Computed values

- zircon ScVO4, yttrium incorporated on the vanadium sublattice, 1 in 6: LDA theoretical widest band gap in the vicinity of the Fermi level 2.179 eV, theoretical E_gap (HOMO-LUMO) 2.179 eV [experiment: undoped ScVO4 (I41/amd): optical gap 3.49 eV (77 K, lowest band of the luminescence excitation spectrum)]
- SrCa5Pt3Li3 [Cm]: HSE06 density of electronic states g(E) within roughly 0.4 eV on either side of the Fermi level 0.464 states/eV per atom, energy of mixing ΔE_mix (reference states: Sr2PtLi and Ca2PtLi, both in space group R3m) 0.797 meV per atom
- monoclinic LiCa2Y3S6 [C2/m]: r²SCAN shear sound speed (polycrystalline) 3.645 km/s, Debye temperature (elastic) 432.4 K
- FrGaS2 [C2/c], (001) surface, 5.4 Å film: HSE06 avg. NN distance r_NN 2.531 Å, distance between the top and bottom atomic planes of the slab 3.574 Å, min. internuclear distance 2.092 Å
- hexagonal Ti5Co [P63/mmc], (10-10) slab, 14.1 Å film: HSE06 density of electronic states g(E) within roughly 0.2 eV on either side of the Fermi level 0.838 states/eV per atom
- monoclinic VSnS2Se2 [Cm], antimony incorporated on the selenium sublattice (next to 1 Sn and 2 V), 1 in 12: r²SCAN density of electronic states g(E) within roughly 0.4 eV on either side of the Fermi level 0.346 states/eV per atom, near-E_F spin polarization 60.12 %, M_tot per cell 8.923 μ_B, maximum site-projected spin moment 1.675 μ_B
- NbAu4, (0001) film, about 12 Å thick ({111} on the underlying cubic axes), with Ni for the outermost Au: WC (remark: doubtful) total magnetic moment per atom 0.24 μB/atom
- Ac2GeI2 [R-3m], Sn substituting for Ge, 1 in 7: MACE-MPA-0 (machine-learned potential) (remark: doubtful: it includes the strain energy of another functional's geometry) substitution energy E_sub 0.30 eV
- tetragonal SrCuSeF [P4/nmm], (100) slab, 4.0 Å film: N12-SX theoretical band gap E_g 1.82 eV [experiment: SrCuSeF (P4/nmm): optical gap 2.8 eV (at an unstated temperature, by optical transmission, on a film)]
- tetragonal ordered Ta0.5Nb0.5Se4 [P422]: GGA-PBEsol density of electronic states g(E) within roughly 0.4 eV on either side of the Fermi level 0.267 states/eV per atom
- monoclinic Ca6S5 [C2/m]: HISS theoretical band gap E_g 1.09 eV
- BaRh2B2 [I4/mmm], neutral Ba vacancy, 25-atom cell: r²SCAN average nearest-neighbor outward relaxation at the defect site -0.018 Å, displacement d_max of the most displaced host atom 0.289 Å
- tetragonal PbSnTe2 [P4/mmm]: HSE06 theoretical band gap E_g 0.47 eV
- rock-salt CdSe, arsenic incorporated on the cadmium sublattice, 1 in 16: GGA-PBEsol (remark: doubtful) substitution energy E_sub 0.60 eV
- rhombohedral Pb4SnSeTe4 [R-3m], (11-20) slab, 4.5 Å film: r2SCAN+rVV10 ionization energy 4.80 eV
- Sr2As3P3 [Cm]: MACE-MPA-0 (machine-learned potential) Voigt–Reuss–Hill shear modulus 24.75 GPa, E_VRH 63.41 GPa, max. Γ phonon freq. (computed cell) 280.2 1/cm, energy of mixing ΔE_mix (reference states: SrP3 and SrAs3, both in space group C2/m) 31.04 meV per atom, Poisson's ratio from the Hill-averaged bulk and shear moduli 0.281, polycrystalline longitudinal sound velocity 4.356 km/s
- tetragonal AgSn4Se5 [I4/m], (110) slab, 13.0 Å film: r2SCAN+SOC density of electronic states g(E) within roughly 0.2 eV on either side of the Fermi level 0.328 states/eV per atom
- rhombohedral Ba2Mg3Al [R-3m], neutral magnesium antisite on the barium site, 24-atom cell, from the pure elements: LAK (remark: doubtful: it includes the strain energy of another functional's geometry) formation energy E_f 0.88 eV
- Ca2IrRhGe4 [Amm2], Bi substituting for Ge (next to 1 Ge, 2 Ir and 1 Rh), 1 in 16: r²SCAN substitution energy E_sub 0.70 eV
- monoclinic HfTiMoSi6 [P2]: optPBE-vdW density of electronic states g(E) within roughly 0.4 eV on either side of the Fermi level 0.294 states/eV per atom
- HfCoSi3 [Cmmm]: GGA-PBEsol Debye temperature (elastic) 492.7 K
- monoclinic AlIn2GaPAs3 [Cm]: r²SCAN theoretical band gap E_g 0.75 eV
- tetragonal CaSc4Ga5 [P4/mmm], (101) slab, 9.9 Å film: r²SCAN avg. NN distance r_NN 2.847 Å, distance between the top and bottom atomic planes of the slab 8.947 Å, min. internuclear distance 2.744 Å
- AlB6N4P3 [R3m], Ge substituting for B (site 2 of 6), 5.56% Ge: HSE06 theoretical E_gap (HOMO-LUMO) 0.000 eV